First-principles data

With PBE, we obtain for Sn4Si3GeO16 in Imm2 a calculated VBM–CBM gap of 1.5 eV.
With HSE06@PBE, we obtain for the (100) facet of stishovite (SiO2) (8.5 Å slab) a calculated VBM–CBM gap of 6.5 eV. Experimentally, bulk SiO2 (P42/mnm) has an optical gap of 8.75 eV (single crystal, 290 K, optical absorption threshold).
With PBEsol, we obtain for the (001) facet of intermetallic GaHg in P2_13 (11.4 Å slab) a calculated VBM–CBM gap of 0.0 eV.
With PBE, we obtain for the (100) surface of AgCuAu2Sn2 in Immm (6.1 Å film) a calculated VBM–CBM gap of 0.0 eV.
Calculations on a sheet of Ti2WSe3Te3 with r²SCAN yield a calculated VBM–CBM gap of 0.0 eV.
Calculations on AlBP2 in Cm with LDA yield a calculated VBM–CBM gap of 1.1 eV.
With LDA (VWN), we obtain for Sc2InN3 in I4/mmm a calculated VBM–CBM gap of 0.4 eV.
With HSE06@PBE, we obtain for the (111) surface of diamond cubic Si in Fd-3m (6.3 Å film, hydrogen-capped) a calculated VBM–CBM gap of 2.1 eV. As measured, bulk Si (cubic, Fd-3m) has a band gap of 1.12 eV (298 K).